First-principles data

At the r²SCAN level, Cs2CaCu2S4 (C2/m) shows a volume per atom of 25.7 Å^3/atom. According to PET-OMat-S (machine-learned potential), NiCd3 (Pm-3m) has a volume per atom of 18.2 Å^3/atom. According to PBEsol, NaLi2WO4 (I-42m) has a volume per atom of 11.9 Å^3/atom. At the AM05 level, LaPtPO (P4/nmm) shows a volume per atom of 17.6 Å^3/atom. According to OFR2, GaAlNSb (P3m1) has a volume per atom of 18.8 Å^3/atom. According to PBEsol, Sc7Ni2Te2 (Imm2) has a volume per atom of 20.8 Å^3/atom. At the PBEsol level, Ir21B6Sn2 (Fm-3m) (at p = 10 GPa) shows a volume per atom of 12.6 Å^3/atom. According to SevenNet-0 (machine-learned potential), Fe5GaSn2 (P4/mmm) has a volume per atom of 14.0 Å^3/atom. According to PBEsol, Ba2SrZr3O9 (Pmm2) has a volume per atom of 14.5 Å^3/atom. At the SevenNet-0 (machine-learned potential) level, L12 FePt3 (Pm-3m) (+0.8% biaxial strain in the (001) plane) (remark: not the ground state) shows a volume per atom of 14.7 Å^3/atom. In the lab, unstrained FePt3 (Pm-3m) shows a volume of 14.42 Å³/atom (diffraction). At the EAM (force field) level, Ni5Cu7 (P3m1) shows a volume per atom of 11.5 Å^3/atom. At the MACE-MPA-0 (machine-learned potential) level, Ag4Zn2SnSiO8 (P1) (-0.8% biaxial strain in the (100) plane) shows a volume per atom of 14.5 Å^3/atom. At the HSE06 level, Mn5Al6 (Immm) (remark: doubtful) shows a volume per atom of 15.7 Å^3/atom. At the PET-OMat-S (machine-learned potential) level, Ge5S4Se (I4/m) shows a volume per atom of 20.7 Å^3/atom. At the r²SCAN level, Hf5TaSiC3 (P3m1) shows a volume per atom of 15.9 Å^3/atom. At the SG4 level, Au6InAl (P4/mmm) shows a volume per atom of 17.1 Å^3/atom. According to r2SCAN-L, BaGe3Te4 (Pm) has a volume per atom of 32.6 Å^3/atom. According to r²SCAN, VGe2 (Fddd) has a volume per atom of 14.5 Å^3/atom. According to PET-OMat-S (machine-learned potential), Ni7Si (Fm-3m) has a volume per atom of 10.7 Å^3/atom. According to PBEsol, BaSrAg2O8 (P1) has a volume per atom of 14.9 Å^3/atom. At the PBEsol level, YPtMn (Pmma) (remark: not the ground state) shows a volume per atom of 18.8 Å^3/atom. At the PBEsol level, CaAg2TiSSe3 (P1) shows a volume per atom of 23.9 Å^3/atom. At the EAM (force field) level, Ni2Al3 (I4/mmm) (remark: doubtful: it relaxed to a cell whose proportions differ from the given one's by over 8%) shows a volume per atom of 12.2 Å^3/atom. At the PET-MAD-S 1.6+D3(BJ) (machine-learned potential) level, Ga8Te3Se5 (P3m1) (+3% (0001) biaxial strain) shows a volume per atom of 27.7 Å^3/atom. According to PET-OMat-S (machine-learned potential), KReF6 (Fm-3m) (+2% strain applied along the [110] axis) has a volume per atom of 24.0 Å^3/atom. According to rVV10, C8H12O4 (P-1) (at p = 4 GPa) has a volume per atom of 7.0 Å^3/atom. When C8H12O4 (P-1) at ambient pressure is measured, the volume is 8.54 Å³/atom (298 K, diffraction). According to HSEsol, Mg2Ru3O8 (C2/m) (remark: doubtful) has a volume per atom of 10.6 Å^3/atom. According to LDA, Ti4B2SnPb (P2/m) has a volume per atom of 15.5 Å^3/atom. At the SevenNet-l3i5 (machine-learned potential) level, Y2SnC (P63/mmc) shows a volume per atom of 22.2 Å^3/atom. According to MS2, Ta3VC4 (Pm-3m) has a volume per atom of 10.6 Å^3/atom. According to r2SCAN+D3(BJ), C10H6Cl2N2O4 (P-1) (-2% (001) biaxial strain) has a volume per atom of 11.2 Å^3/atom. Measurements on unstrained C10H6Cl2N2O4 (P-1) find a volume of 11.90 Å³/atom (150 K, diffraction). According to rVV10, C6H8N2O2 (P21/c) (at p = 1 GPa) has a volume per atom of 8.0 Å^3/atom. In the lab, C6H8N2O2 (P21/c) at ambient pressure shows a volume of 8.64 Å³/atom (173 K, diffraction).